Calculated properties

Formula & Symmetry & System & Method & Average volume per atom [Å3/atom] & lab value \\
\hline
monoclinic Li2CdSiO4 & C2/m & ε_biax = -2.4% in the (001) plane & PET-OMAD-S (machine-learned potential) & 9.3 & unstrained Li2CdSiO4 (Pnma): volume = 11.11 Å³/atom (diffraction) \\
hexagonal ordered W0.5Mo0.5Co3 & P-6m2 & - & MACE-MPA-0 (machine-learned potential) & 11.6 & - \\
orthorhombic As3Al2B3N8 & Pmm2 & - & PBE+D3(BJ) & 11.5 & - \\
rhombohedral InB2P3 & R3 & ε_biax = -1% in the (11-20) plane & DFT-PBE & 16.0 & - \\
hexagonal molybdenum mononitride (MoN) & P63/mmc & +1.6% uniaxial deformation along [11-20] & DFT-PBEsol & 9.9 & unstrained MoN (P63mc): volume = 10.01 Å³/atom (diffraction) \\
orthorhombic titanium dioxide (TiO2) & Pnma & ε_biax = +3% in the (001) plane & DFT-PBE & 17.2 & unstrained TiO2 (P42/mnm): volume = 10.38 Å³/atom (diffraction) \\
tetragonal Sr2MnFeO6 & P4/mmm & ε_biax = +1.6% in the (100) plane & MACE-MPA-0 (machine-learned potential) & 12.2 & - \\
orthorhombic ZnB4Sn & Pmmm & pressure: 8 GPa & DFT-PBEsol & 9.9 & - \\
cubic perovskite strontium titanate & - & ε_biax = -2% in the (111) plane & DFT-PBEsol & 11.5 & unstrained SrTiO3 (Pm-3m): volume = 11.91 Å³/atom (diffraction) \\
orthorhombic ordered Zr0.25Ti1.75N & Amm2 & - & PET-MAD-S 1.6 (machine-learned potential) & 12.8 & - \\
orthorhombic Sn2CGe & Pmm2 & - & DFT-PBE & 22.7 & - \\
rhombohedral CoPtNi2 & R-3m & - & EAM (force field) & 11.9 & - \\
antifluorite lithium selenide & - & - & PET-OMat-S+D3(BJ) (machine-learned potential) & 16.7 & volume = 18.05 Å³/atom (diffraction) \\
tetragonal LaAgHf2O6 & P4/mmm & - & DFT-PBE & 13.8 & - \\
stannite-type copper cadmium tin selenide & - & pressure: 2 GPa & PET-OMat-S (machine-learned potential) & 24.5 & Cu2CdSnSe4 (I-42m) at ambient pressure: volume = 24.26 Å³/atom (diffraction) \\
graphite (C) & P63/mmc & +1% biaxial strain in the (0001) plane & r²SCAN+rVV10 & 8.9 & unstrained C (P63/mmc): volume = 8.82 Å³/atom (diffraction) \\
orthorhombic lithium orthovanadate (Li3VO4) & Pmn21 & - & PET-OMat-S+D3(BJ) (machine-learned potential) & 10.5 & volume = 10.65 Å³/atom (diffraction) \\
Zr2Ta3N5 & R-3m & at 20 GPa & DFT-PBEsol & 10.4 & - \\
10H-SiC & P3m1 & -1% uniaxial strain along [1-100] & DFT (r2SCAN) & 10.2 & unstrained SiC (P3m1): volume = 10.34 Å³/atom (diffraction) \\
monoclinic yttrium tantalate (YTaO4) & P2/c & - & r²SCAN+rVV10 & 12.1 & volume = 12.21 Å³/atom (diffraction) \\
rhombohedral ordered Mg0.5Zn0.5O & R-3m & ε_biax = -1% in the (0001) plane & DFT-PBEsol & 9.4 & - \\
monoclinic Nb4VC2N3 & Cm & ε_biax = -1% in the (001) plane & PET-OMat-S (machine-learned potential) & 10.7 & - \\
trigonal InBPAs & P3m1 & - & DFT (LDA) & 18.7 & - \\
orthorhombic DyFe6Au2Ga4 & Immm & - & DFT-PBE & 14.9 & - \\
monoclinic tungsten trioxide & P21/c & - & PET-MAD-S 1.6 (machine-learned potential) & 13.6 & volume = 13.24 Å³/atom (diffraction) \\
trigonal Ga6P2NAs3 & P31m & - & MACE-MPA-0 (machine-learned potential) & 20.5 & - \\
Co3Au3Sn2 & Amm2 & - & DFT-PBEsol & 16.1 & - \\
Ta4NbC5 & I4/mmm & at 4 GPa & PET-OMAD-S (machine-learned potential) & 10.8 & - \\
tetragonal AgSe3 & P4/mmm & - & DFT-PBE & 23.9 & - \\
rhombohedral Sn4PbSTe4 & R3m & - & DFT-PBE & 31.9 & - \\
rhombohedral Hf2CO & R-3m & - & DFT-PBE & 12.3 & - \\
EuZnGe & P63/mmc & - & PBE+U & 24.4 & - \\